Within PBEsol, kyawthuite (BiSbO4) (C2/c) (remark: of the electrons alone, at long wavelengths) is found to have an optical refractive index of 2.37 and a refractive index anisotropy (Δn) of 0.122. Within vdW-DF2, rutile NiF2 is found to have a bulk modulus of 104 GPa. Experiment gives it a bulk modulus of 119 GPa. Within revPBE, LaVI5O16 (P21/c) is found to have a V spin magnetic moment ms of 0.66 μB. C15 ZrMo2 was studied in r2SCAN0, where its E_form equals -0.12 eV/atom. In the lab, it shows a formation enthalpy of -17.4 kJ/mol (powder, high-temperature direct synthesis calorimetry). Within HSE06, CsBi4Te6 (C2/m) is found to have a computed minimum direct band gap of 0.81 eV. Experimentally, it has a band gap of 0.1 eV (approximate value). Within PBEsol, B2 LaAg is found to have an a-axis length of 3.752 Å. Measurements on it find a = 3.814 Å (CsCl type, polycrystal, 298 K, X-ray diffraction). DyAs (Fm-3m) was studied in RPBE, where its E_form equals -1.48 eV/atom. In experiments on DyAs (Fm-3m), the formation enthalpy is -78.1 kcal/mol, or -1.69 eV/atom (NaCl structure). ScAu2 (I4/mmm) was studied in r2SCAN, where its a-axis length equals 3.543 Å and its cell length c equals 8.766 Å. Measurements on ScAu2 (I4/mmm) find a = 3.508, c = 8.725 Å (MoSi2 type). CsPbI2Br (Pnma) was studied in B3LYP, where its E_form equals -1.30 eV/atom. Within optB86b-vdW, CaFeSi2O6 (C2/c) is found to have an atomic volume of 11.1 A^3/atom. As measured, it has a volume of 11.35 Å³/atom (diffraction). α-GeSe (Pnma) (on the r2SCAN+rVV10 structure) was studied in HSE06, where its computed minimum direct band gap equals 1.36 eV. As measured, it has a smallest direct gap of 1.21 eV (orthorhombic layered, 300 K, photoreflectance). NbFeSb half-Heusler was studied in r2SCAN+rVV10, where its elastic modulus C33 equals 351 GPa, its elastic modulus C44 equals 73.7 GPa and its elastic modulus C66 equals 73.7 GPa. Within rVV10, Fe3Si (Fm-3m) is found to have a compressional wave velocity vp of 6.76 km/s, a speed of sound (shear) of 3.67 km/s and a characteristic Debye temperature Θ of 538 K. In experiments on it, the Debye temperature is 477 K. Ba2YCu4O8 (Cmmm) was studied in r2SCANh, where its elastic modulus C33 equals 208 GPa, its elastic modulus C44 equals 12.7 GPa and its elastic modulus C66 equals 61.1 GPa. zinc-blende ZnS (F-43m) was studied in r2SCAN+rVV10, where its atomic volume equals 19.3 A^3/atom. As measured, it has a volume of 19.78 Å³/atom (diffraction). α-quartz-type GaAsO4 (P3121) was studied in PBE0, where its shear modulus (isotropic average) equals 24.2 GPa, its isotropic modulus of elasticity E equals 58.8 GPa, its isotropic Poisson ratio ν equals 0.217, its elastic modulus C11 equals 54.6 GPa, its elastic modulus C12 equals 18.2 GPa and its elastic modulus C13 equals 21.5 GPa. Experimentally, it has a C11 of 59.32 GPa (single crystal, Brillouin spectroscopy) and a C12 of 21.1 GPa (single crystal, Brillouin spectroscopy).